Computed values

r2SCAN+rVV10 gives a (201)-oriented orthorhombic ThY3P4 surface in Cmmm, #65 a specific surface energy of 1.00 J/m2.

HSE06+D3 gives Cu2MgSnTe4 in I-42m a volume of 28.6 Å3/atom.

HSE predicts that olivine-type ScLiSiO4 has a calculated smallest direct gap of 6.69 eV.

r2SCAN+rVV10 predicts that a (10-1)-oriented monoclinic C6O2N4F6 surface in P2_1/c, #14 has a specific surface energy of 0.12 J/m2.

r²SCAN gives a (011)-oriented orthorhombic ZnGd2BaO5 surface in Pnma, #62 an E_vac − E_VBM of 4.60 eV.

r²SCAN predicts that a (110)-oriented orthorhombic In3PTe3 surface in Pmn2_1, #31 has a DFT-r2SCAN H2O adsorption energy of -0.90 eV, a DFT-r2SCAN NH3 adsorption energy of -1.20 eV and a r2SCAN adsorption energy difference (H2O minus NH3) of 0.30 eV.

HSE predicts that Ag2BeSiO4 in Pca21 has a volume of 11.2 Å3/atom.

r2SCAN+rVV10 gives double perovskite ScNaCs2Br6 a mass density of 4.08 g/cm3, a formation energy with respect to competing phases of -12 meV per atom and an atomization energy per atom of 3.61 eV per atom.

r²SCAN gives cubic ordered Cd0.125Zn0.875S in F-43m, #216 a mass density of 4.23 g/cm3, a formation energy with respect to competing phases of 15 meV per atom and an atomization energy per atom of 3.13 eV per atom.

r²SCAN predicts that orthorhombic CoMn3 in Cmcm, #63 has a net magnetic moment μ of 1.12 μB/atom.

r2SCAN+rVV10 gives a (13-1)-oriented monoclinic Cd8AgSb15 surface in C2, #5 (remark: perhaps lowered by a distortion) a specific surface energy of 0.49 J/m2.

a search for surface states (r2SCAN) predicts that monoclinic ordered ZnGeAs0.5P1.5 in C2, #5 has a calculated extent of unoccupied surface states into the band gap of 0.72 eV, a calculated energy by which filled surface states extend into the bandgap of 0.00 eV and a calculated energy range of the band gap covered by surface states of 0.72 eV.

r²SCAN predicts that the (100) surface of ZrTaCo4 in F-43m has a specific surface energy of 2.58 J/m2.

r²SCAN gives beta-ErLiO2 a mass density of 6.88 g/cm3 and a formation energy with respect to competing phases of 12 meV per atom.

r²SCAN gives triclinic Ta8Ti7ScC16 in P-1, #2 a volume of 10.8 Å3/atom.

r2SCAN+U predicts that Li2MgGeO4 in Pmn21 (no spin) has a calculated smallest direct gap of 4.76 eV. As measured, Li2MgGeO4 (orthorhombic Pmn2_1, Pmn21) has a band gap of 5.47 eV (powder, 300 K, diffuse reflectance spectroscopy).

r²SCAN predicts that a (110)-oriented monoclinic WTa11Si24 surface in C2, #5 has a specific surface energy of 2.14 J/m2.

an optimally tuned hybrid with spin-orbit coupling predicts that Ruddlesden–Popper Sn2Ba3O7 has a calculated energy band gap of 4.15 eV.

r²SCAN predicts that monoclinic GaRh2Sr2 in C2/c, #15 has a volume of 22.9 Å3/atom.

r2SCANh gives Mg32C15P in Im-3m a volume of 13.6 Å3/atom.

the study of a defect (r2SCAN+rVV10, against HSE06's band edges) predicts that interstitial H in Mg4Se3S in R3m has a defect formation energy at mid-gap under the most favorable growth conditions of 2.03 eV.

r²SCAN predicts that the (105) surface of Cu3Au4 in I4/mmm has an E_vac − E_F of 4.87 eV.

r2SCAN+rVV10 gives orthorhombic TlHg2Sr3 in Cmmm, #65 a shear modulus G of 20 GPa and a Young's modulus of elasticity of 50 GPa.

r²SCAN predicts that cubic ZnMn in Fd-3m, #227 has a net magnetic moment μ of 0.00 μB/atom.